Hf5Mn4Ru(110) surface (space group P4/mmm, No. 123), 8.9 Å slab by hybrid DFT (HSE06) -> density of states within about 0.2 eV of the Fermi energy 0.628 states/eV per atom, spin polarization near the Fermi level -16.53 %, maximum site-projected spin moment 3.956 μ_B
B-type yttria by SevenNet-0 (machine-learned potential) -> cell volume per atom 14 Å3/atom; vs measured: Y2O3 (Ia-3): volume = 14.89 Å³/atom (diffraction)
Pd5Cu4 (space group I4/mmm), (101) surface, 13.4 Å film by SOGGA -> density of states within about 0.2 eV of the Fermi energy 0.963 states/eV per atom
monoclinic niobium ditelluride, magnesium incorporated on the niobium sublattice (site 2 of 2), 1 in every 9 substituted by r2SCAN+D3(BJ)-ATM -> density of states within about 0.4 eV of the Fermi energy 0.513 states/eV per atom
CaTlTeI (space group R3m) by DFT (r2SCAN) -> calculated minimum direct band gap 2.848 eV
Nb3MoIr6Co6 (space group Imm2, No. 44) by PET-OMat-S (machine-learned potential) -> shear modulus (VRH average) 132.6 GPa, polycrystalline Young's modulus (Hill) 339.1 GPa, Γ-point frequency of the computational cell's topmost phonon branch 270.0 cm-1, mixing energy relative to Mo2Ir3Co3 and Nb2Ir3Co3 in the P-6m2 structure -0.124 meV atom⁻¹, ν (Hill average) 0.278, longitudinal wave speed cL in a polycrystal 5.510 km/s
WCo5Pt6 (space group Cmmm) by PET-OMat-S (machine-learned potential) -> ΔEf -0.1 eV per atom
Ti2In5 (space group P4/mbm, No. 127), mercury incorporated on the indium sublattice (site 1 of 2), 1 in every 20 substituted by r2SCAN+SOC (remark: doubtful: it includes the strain energy of another functional's geometry) -> substitution energy E_sub 0.2 eV
TaNbMoMn(110) surface (space group P4mm, No. 99), 13.2 Å slab by DFT (r2SCAN) -> calculated band gap 0.0 eV
La6In2Sb, (10-10) slab, ~8 Å thick, indexed on the ordered crystal's axes by PBEsol+SOC -> workfunction 3.2 eV
Ba2InTe4 (space group P21/m), (100) surface, 7.8 Å film by DFT (r2SCAN) -> density of states within about 0.2 eV of the Fermi energy 0.098 states/eV per atom
Ta2NbWS8 (space group P3m1, No. 156), phosphorus incorporated on the sulfur sublattice (site 4 of 8), 1 in every 32 substituted by hybrid DFT (HSE06) (remark: doubtful: the cells may differ in a second way, such as a distortion that only some of them made, so their differences needn't come from the stated change) -> density of states within about 0.4 eV of the Fermi energy 0.391 states/eV per atom
TiCoAl (space group P63/mmc) by SevenNet-l3i5 (machine-learned potential) (remark: without LO-TO splitting) -> highest optical phonon frequency at Γ 415 cm-1
Sr2HFCl2 (space group P-4m2), I substituting for Cl, 1 in 16 by PBE0 -> calculated largest gap near EF 6.225 eV, calculated occupied-unoccupied gap 6.225 eV
RbAg3Te2 (space group C2/m), (110) surface, 4.3 Å film by hybrid DFT (HSE06) -> CBM depth below vacuum 2.2 eV
Sn4Ge4SSe7 (space group Pm, No. 6), neutral sulfur-on-selenium antisite (site 5 of 5), 32-atom supercell, referenced to the pure elements by hybrid DFT (HSE06) (remark: doubtful: it includes the strain energy of another functional's geometry) -> ΔEf 0.0 eV
LiSnS2 (space group R-3m), (10-10) surface, 4.3 Å film by r2SCAN+D3(BJ)-ATM (remark: doubtful: a label or description may not fit the structure that was computed) -> CBM depth below vacuum 4.5 eV
TaMoS3Se (space group Cm), sheet, 3 layers by DFT (r2SCAN) -> density of states within about 0.2 eV of the Fermi energy 0.476 states/eV per atom
In5AlP6 (space group R3) by hybrid DFT (HSE06) -> ΔEf -0.4 eV per atom
Sr3CaZn4O8 (space group Pm, No. 6) by DFT-PBEsol -> ΔEf -2.2 eV per atom
Sr2CuP2O8(001) surface (space group C2/m, No. 12), 12.6 Å slab by HISS (remark: not the ground state) -> VBM depth below vacuum 7.8 eV
RbSnTe2S (space group P-1, No. 2) by DFT-PBEsol -> shear sound speed (polycrystalline) 1.170 km/s, θD from elastic constants 119.6 K
La2GaN3 (space group C2/c) by hybrid DFT (HSE06) -> unit-cell parameter a 5.707 angstrom, b-axis length 10.91 angstrom, c 11.95 angstrom, density 6.973 g/cc, average nearest-neighbor distance 2.120 angstrom, interaxial angle β in the conventional cell 93.52 °; vs measured: La2GaN3 (phase not stated): density = 6.97 g/cm³ (167 K, calculated from X-ray cell)
Mg8Ta3NbO18 (space group P3) by hybrid DFT (HSE06) -> cell volume per atom 11 Å3/atom
ScPdGa4 (space group P21/m, No. 11), mercury incorporated on the gallium sublattice (10-fold site), 1 in every 16 substituted by OFR2 (remark: doubtful: it includes the strain energy of another functional's geometry) -> substitution energy E_sub 0.5 eV
YCuP (space group P63/mmc, No. 194), neutral phosphorus monovacancy, supercell of 24 atoms by hybrid DFT (HSE06) -> density of states within about 0.4 eV of the Fermi energy 0.418 states/eV per atom
TaZn2Al5 (space group C2/m, No. 12), nickel incorporated on the zinc sublattice, 25% Ni-doped by DFT (LDA) -> density of states within about 0.4 eV of the Fermi energy 0.364 states/eV per atom
Cd5ZnS2Se4 (space group Cm, No. 8) by TASK -> calculated largest gap near EF 2.281 eV, calculated occupied-unoccupied gap 2.281 eV
MgCdSSe(010) surface (space group Pmc21, No. 26), 14.4 Å slab by HISS -> calculated band gap 3.2 eV
WRu4Al3 (space group I4/mmm), (100) surface, 10.6 Å film by DFT-PBEsol -> density of states within about 0.2 eV of the Fermi energy 0.605 states/eV per atom
1T-Li2NiO2(0001) surface, 4.9 Å slab by DFT (r2SCAN) -> CBM depth below vacuum 1.0 eV
lutetium(III) telluride (Lu2Te3) (space group Fddd, No. 70), (001) facet, 6.3 Å slab by DFT (r2SCAN) -> calculated minimum direct band gap 1.452 eV